Computed values

* ammonium chloride (P-43m, cubic): vdW-DF3-opt2 bulk modulus 28 GPa; vs measured: NH4Cl (solid, Pm-3m): bulk modulus = 19.7 GPa
* tetragonal CsPb2Br5 (I4/mcm): HSE06 hybrid DFT lattice constant a 8.556 Å, lattice constant c 15.998 Å; vs measured: a = 8.493, c = 15.179 Å (layered tetragonal, single crystal, 300 K, single-crystal XRD)
* C15 TaCo2 (Fd-3m): r2SCAN+D3 volume 12.7 Å³ per atom; vs measured: volume = 12.59 Å³/atom (diffraction)
* Ba2CuTeO6 (C2/m, monoclinic): GGA-PBE (remark: it relaxed far from the starting structure) highest phonon at Γ with LO-TO splitting 638 cm⁻¹
* ilmenite magnesium titanate: HSE06+D3 (remark: of the electrons alone, at long wavelengths) refractive index 2.03, birefringence 0.233; vs measured: refractive index = 2.19 (geikielite (hexagonal), mean index)
* Sc5Sn3 (P63/mcm, hexagonal): BEEF-vdW magnetic moment 0.00 μB per atom
* Sr2YTaO6 (P21/c): GGA-PBEsol computed least direct gap 3.94 eV; vs measured: band gap = 4.7 eV (powder, diffuse reflectance)
* C15 ZrZn2 (Fd-3m, cubic): B3LYP volume 17.4 Å³ per atom; vs measured: volume = 16.86 Å³/atom (diffraction)
* cubic RbBH4 (F-43m): r2SCAN+D3 isotropic shear modulus 9.35 GPa, isotropic Young's modulus 23.4 GPa, isotropic Poisson's ratio 0.251, elastic constant C11 39.6 GPa, elastic constant C12 3.7 GPa, elastic constant C13 3.7 GPa
* scheelite-type lithium gadolinium fluoride: HSEsol static dielectric constant 7.8
* alpha-aluminum oxide: LAK elastic constant C33 517 GPa, elastic constant C44 154 GPa, elastic constant C66 174 GPa; vs measured: C33 = 502 GPa (sapphire, single crystal), C44 = 147 GPa (sapphire, single crystal), C66 = 167 GPa (trigonal, single crystal)
* D022 vanadium trialuminide: vdW-DF3-opt2 magnetic moment 0.00 μB per atom